IrLaGe (space group I4₁md), with the lattice vectors of LaAlGe; r2SCAN meta-GGA; second-order elastic constant C33 162.7 GPa; second-order elastic constant C44 18.19 GPa; Poisson's ratio from the Hill-averaged bulk and shear moduli 0.384; longitudinal wave speed c_L in a polycrystal 3.672 km/s; transverse sound velocity v_t of the polycrystalline aggregate 1.593 km/s; θ_D from the mean sound velocity 186.9 K
Mo₃TiCN₃ (space group P3m1), [11̄00]–[0001] shear strain: +3.38%; PET-MAD-S 1.6 (machine-learned potential); ΔE vs. the undeformed cell 6.195 meV atom⁻¹; shear stress component 5.928 GPa
Si₇C₉ (space group Pmm2), 1 GPa; rVV10; calculated E_g 0.00 eV
MgZnO2 (space group R3m), -1.2% uniaxial strain along [11-20]; HSE06@PBE; calculated direct band gap 3.324 eV; vs experimental value: MgZnO2 (alloy, P63mc): band gap 4.5 eV (film)
InFeO₃ (space group R32), 4 GPa; DFT (PBEsol); maximum local spin moment 3.493 Bohr magnetons
NbAlSr₄O₈ (space group C2/m); r2SCAN meta-GGA (remark: doubtful); hole eff. mass (directional harmonic avg.) 3.377 m0
perovskite BaZrS3 (space group Pnma), +1% biaxial strain in the (100) plane; DFT (PBEsol); ΔE vs. the undeformed cell 1.268 meV atom⁻¹; mean in-plane normal stress in the tension-positive convention 0.861 GPa
PbSi₅N₈ (space group R3̄m); DFT (PBEsol); hole eff. mass (directional harmonic avg.) 0.942 m0; modulus of rigidity (Hill average) 188.3 GPa; isotropic Young's modulus in the Voigt–Reuss–Hill (VRH) scheme 452.1 GPa; second-order elastic constant C11 534.2 GPa; second-order elastic constant C12 133.2 GPa
AlNiCr (space group Amm2); DFT (PBE); E_f -0.12 eV/atom
CdCs₃Cl₅ (space group I4/mcm); r2SCAN meta-GGA (remark: doubtful); hole eff. mass (directional harmonic avg.) 2.576 m0
Cu₂AlCo (space group P4mm); EAM (force field) (remark: doubtful: it relaxed to a cell whose proportions differ from the given one's by over 8%); minimum optical phonon frequency ω_min at the Γ point (imaginary modes negative) 159.1 cm^-1
NbTa₂Si₆ (space group C222), ε_biax = +2% in the (001) plane, all other strains zero; BLYP; density of states within about 0.2 eV of the Fermi energy 0.333 states/eV per atom
IrCu2 (space group I4/mmm); r2SCAN meta-GGA; density of states within about 0.2 eV of the Fermi energy 0.851 states/eV per atom; average v_F 3.933 10⁵ m/s
AlGaO₃ (space group Cm), 3 GPa; PBE0@PBE; calculated direct band gap 6.054 eV; vs experimental value: AlGaO3 (alloy, R-3c): band gap 6.45 eV (film, XPS energy-loss onset)
ZrPbS₃ (space group P4mm); HSE06@PBE; calculated direct band gap 2.874 eV
Al₂ScInO₆ (space group P2₁/c), (001) plane strained biaxially by -1%; PET-MAD-S 1.6 (machine-learned potential); ΔE vs. the undeformed cell 1.998 meV atom⁻¹; mean in-plane normal stress in the tension-positive convention -3.034 GPa
InTlHg₄Sr₂ (space group R3̄m); DFT (PBE) (remark: doubtful: it includes the strain energy of another functional's geometry); E_f -0.38 eV/atom
GeSi₂O₆ (space group C222), 3 GPa; HSE06 hybrid DFT; calculated E_g 6.67 eV
AlScO₃ (space group R3m), +1% axial strain in the [112̄0] direction; DFT (PBEsol); lattice constant a 3.206 Å; unit-cell parameter c 17.41 Å; ρ_calc 3.831 g/cm3; average nearest-neighbour interatomic distance 1.910 Å; shortest bond length from Al to its first coordination sphere 1.856 Å; first-shell Al bond distance (max.) 1.899 Å; vs experimental value: unstrained AlScO3 (perovskite, Pnma): density 4.28 g/cm³
InScO₃ (space group R3c); RPBE (remark: doubtful: it includes the strain energy of another functional's geometry); E_f -2.34 eV/atom
Al₄As₃Sb (space group R3m); DFT (PBEsol); hole eff. mass (directional harmonic avg.) 0.249 m0; modulus of rigidity (Hill average) 35.95 GPa; isotropic Young's modulus in the Voigt–Reuss–Hill (VRH) scheme 91.31 GPa; second-order elastic constant C11 120.3 GPa; second-order elastic constant C12 41.54 GPa
NiFeMn₂ (space group P4/mmm), (100) plane strained biaxially by +1%; PET-MAD-S 1.6 (machine-learned potential); volume per atom 10.4 A^3/atom
Ba₂OS (space group R3̄m); HSE06@PBE; calculated E_g 3.03 eV
Al2NP (space group P-6m2); r2SCAN+rVV10; hole eff. mass (directional harmonic avg.) 1.306 m0